According to PBE0@PBE, Ag3LiCl2Br2 (P4mm, no. 99) has a theoretical smallest direct gap of 4.689 eV.
According to HSE06@PBE, alpha-selenium(I) bromide (biaxially strained by +1.6% in the (010) plane) has a theoretical smallest direct gap of 2.194 eV.
According to DFT-r2SCAN, tetragonal strontium acetylide ([110] axis strained by +3%, remaining dimensions unchanged) has a theoretical smallest direct gap of 2.820 eV.
At the PBE0 level, Mg2HfO4 (Imma) shows a theoretical smallest direct gap of 6.712 eV.
According to DFT-r2SCAN, ZrSnSe4 (P-3m1, no. 164) has a theoretical smallest direct gap of 1.130 eV.
According to HSE03, CdPb3STe3 (Pmm2) has a theoretical smallest direct gap of 1.224 eV.
At the DFT (LDA) level, AlInO3 (Cm, no. 8) (biaxially strained by -2% in the (001) plane) shows a theoretical smallest direct gap of 2.084 eV.
According to DFT-PBEsol, NbTaO5 (Pmc2_1, no. 26) (under biaxial strain of +2.4% in the (010) plane, other dimensions fixed) has a theoretical smallest direct gap of 2.591 eV.
At the HSE06@PBE level, ordered Mg0.75Zn0.25S0.75Se0.25 (Pmm2, no. 25) (under biaxial strain of -3% in the (001) plane, other dimensions fixed) shows a theoretical smallest direct gap of 3.865 eV.
At the DFT-HSE06 level, Mg2BaPAs (P4mm, no. 99) shows a theoretical smallest direct gap of 1.914 eV.
At the GW (G0W0 from PBE) level, PtSn2S6 (P-3m1, no. 164) shows a theoretical smallest direct gap of 2.159 eV.
At the GW (G0W0 from PBE) level, cubic perovskite CaHfO3 (Pm-3m) shows a theoretical smallest direct gap of 5.545 eV.
At the DFT-PBE level, MgCdS2 (R3m) shows a theoretical smallest direct gap of 1.705 eV.
According to PBE+D3(BJ), a nanosheet of magnesium diiodide (MgI2) (uniaxial strain of +1.6% in the sheet plane, transverse to the shortest primitive vector, no Poisson relaxation) has a theoretical smallest direct gap of 4.058 eV.
According to LAK, thallium bismuth disulfide (TlBiS2) (R-3m, no. 166) has a theoretical smallest direct gap of 0.851 eV. Experiment gives TlBiS2 (R-3m) a band gap of 0.4 eV.
According to B3LYP, Sn3S4Se2 (P-3m1, no. 164) (biaxially strained by +1.5% in the (0001) plane) has a theoretical smallest direct gap of 2.075 eV.
At the DFT-PBEsol level, ordered Na0.75Li0.25NbO3 (C2, no. 5) (biaxially strained by +0.75% in the (001) plane) shows a theoretical smallest direct gap of 3.820 eV.
At the DFT-HSE06 level, calcite-type AlBO3 (R-3c) shows a theoretical smallest direct gap of 7.936 eV.
At the HSE06@PBE level, SnGeSiS6 (Cc, no. 9) (under biaxial strain of -3% in the (001) plane, other dimensions fixed) shows a theoretical smallest direct gap of 2.891 eV.
At the DFT (LDA) level, a nanosheet of molybdenum(IV) telluride (MoTe2) (uniaxially strained in-plane by +1.6%, normal to a shortest lattice vector) shows a theoretical smallest direct gap of 1.113 eV.
According to GW (G0W0 from PBE), stannic sulfide (SnS2) (I-42d, no. 122) has a theoretical smallest direct gap of 2.945 eV. When SnS2 (CdI2 type (C6), P-3m1) is measured, the smallest direct gap is 2.88 eV (direct transition, optical absorption).
According to PBE0@PBE, AgRb2PO4 (P2_1/m, no. 11) (at p = 6 GPa) has a theoretical smallest direct gap of 5.157 eV.
At the RPBE level, a nanosheet of ordered MoSe0.5Te1.5 (uniaxial strain of +1% in the sheet plane, transverse to the shortest primitive vector, no Poisson relaxation) shows a theoretical smallest direct gap of 1.226 eV.
At the r2SCAN+rVV10 level, cubic perovskite cesium cadmium trichloride shows a theoretical smallest direct gap of 3.031 eV. When CsCdCl3 (P63/mmc) is measured, the optical gap is 4.75 eV (optical absorption).